Computed values

Within vdW-DF, BiCoRbCl6 in P312 (FM spin arrangement) (remark: doubtful: it relaxed to a cell whose proportions differ from the given one's by over 8%) is found to have a mean atomic volume of 32.1 Å3/atom.

TlAsP2Te6 in P21 was studied in DFT (PBEsol), where its formation enthalpy equals 0.06 eV/atom.

Within SevenNet-0+D3(BJ) (machine-learned potential), ordered Si0.5Ge0.5O2 in Cmmm is found to have a formation enthalpy of -2.24 eV/atom.

NiY6Ge2 in P-62m was studied in PET-OMAD-S (machine-learned potential), where its mean atomic volume equals 24.1 Å3/atom.

Within hybrid DFT (HSE06), CsAu2P in I41/amd (remark: doubtful: it includes the strain energy of another functional's geometry) is found to have a formation enthalpy of -0.48 eV/atom.

Within r2SCAN+SOC, TaCoNiTi in F-43m is found to have a net spin moment of 0.83 Bohr magnetons per atom.

Within DFT (PBEsol), Fe4CoMn3B4 in Amm2 is found to have a net spin moment of 0.61 Bohr magnetons per atom.

Within LDA (VWN), B19 TiAu in Pmma (+1.5% uniaxial strain along [010]) is found to have an electronic DOS in a window of about ±0.2 eV centered on the Fermi energy of 1.205 states/eV per atom, a Fermi-surface average of v_F of 2.522 10⁵ m/s, a spin polarization ratio near the Fermi energy of 4.58 % and a maximum site-projected spin moment of 0.418 Bohr magnetons. In the lab, TiAu (Pmma) shows an ordered moment of 0.15 μB (for Ti, at 2 K, by neutron diffraction, on a polycrystal).

Ni5Co in Cmmm was studied in MACE-MPA-0 (machine-learned potential), where its lowest zone-center optical phonon frequency (negative if imaginary) equals 172.9 cm^-1.

Within PET-OMat-S (machine-learned potential), SnGa2Te in I-42d is found to have a VRH shear modulus G of 19.10 GPa, a polycrystalline Young's modulus (Hill) of 48.54 GPa, an elastic stiffness constant C11 of 52.05 GPa, an elastic stiffness constant C12 of 28.29 GPa, an elastic stiffness constant C13 of 25.82 GPa and an elastic stiffness constant C33 of 53.57 GPa.

ordered Mg0.2Cd0.4Hg0.4Te in I-4m2 (ε = +2% along [001], all other strain components zero) was studied in r2SCANh, where its computed minimum vertical band gap equals 0.986 eV.

HfAu2K2Te4 in C222 was studied in hybrid DFT (HSE06), where its formation enthalpy equals -0.75 eV/atom.

YC in P63/mmc was studied in optB88-vdW, where its electronic DOS in a window of about ±0.2 eV centered on the Fermi energy equals 1.072 states/eV per atom, its Fermi-surface average of v_F equals 2.912 10⁵ m/s and its total energy with respect to the Cmcm structure equals 181.2 meV per atom.

Within DFT (PBEsol), Zn3Pd5 in Cmmm (+3% biaxial strain parallel to (010), zero out-of-plane strain) is found to have a computed band-gap energy of 0.00 eV.

Within PBEsol+SOC, FeNiLi2 in P4mm is found to have a net spin moment of 0.67 Bohr magnetons per atom.

Within DFT (r2SCAN), MgLi2Br4 in Cmmm (ε = +1.6% along [010], all other strain components zero) is found to have an E_strained − E_unstrained of 0.621 meV per atom and a uniaxial normal stress (compression negative) of 0.535 GPa.